K2HfMoS6 (space group P4/mmm), at 6 GPa by LAK (remark: doubtful) => density of electronic states g(E) within roughly 0.2 eV on either side of the Fermi level 0.372 states/eV per atom
MoSeTe (space group P63mc, no. 186), +0.5% biaxial strain in the (0001) plane by rev-vdW-DF2 => strain perpendicular to the (0001) plane -0.213 %
VPtNi (space group Imm2, no. 44), +2% uniaxial strain along [100] by MACE-MPA-0 (machine-learned potential) => V/N 13 Å^3/atom
ordered Sn0.5Ge0.5Ti2O6 (space group C2, no. 5) by PBEsol => E_f -2.5 eV per atom
ordered Hg0.5Zn0.5SnS2 (space group P4/nmm, no. 129) by r2SCAN (remark: doubtful: it includes the strain energy of another functional's geometry) => E_f -0.2 eV per atom
Y4AsO4Cl (space group P2/m, no. 10), +0.5% uniaxial strain along [010] by PBE0@PBE => calculated min. direct gap 2.738 eV
La3Sc2N5 (space group C2/m), at 3 GPa by PBEsol => a-axis length 11.72 Å, b-axis lattice constant 3.441 Å, cell length c 8.539 Å, density ρ 6.397 g/cm3, average nearest-neighbor distance 2.330 Å, minimum first-shell coordination distance d_min of Sc 2.214 Å
TaIr3 (space group Pm-3m), on the lattice of ZrIr3 by revPBE => C44 211.8 GPa, Voigt-Reuss-Hill Poisson ratio ν_VRH 0.216, polycrystalline longitudinal sound velocity 4.996 km s⁻¹, shear sound speed (polycrystalline) 3.006 km s⁻¹, θD from the mean sound velocity 393.8 K
SrTl (space group Pm-3m, no. 221) by MACE-MPA-0 (machine-learned potential) => V/N 35 Å^3/atom; vs experimental value: volume 32.92 Å³/atom (diffraction)
SnTi2CGe2 (space group P3m1, no. 156) by r2SCAN+rVV10 (remark: doubtful: it includes the strain energy of another functional's geometry) => E_f 0.2 eV per atom
In3V3N8 (space group Pm, no. 6), +3.6% biaxial strain in the (001) plane, other dimensions held by LDA => hole eff. mass (directional harmonic avg.) 1.589 m0
ordered Sn0.5Si0.5O2 (space group I41md, no. 109) by PBEsol => θD from the mean sound velocity 598.9 K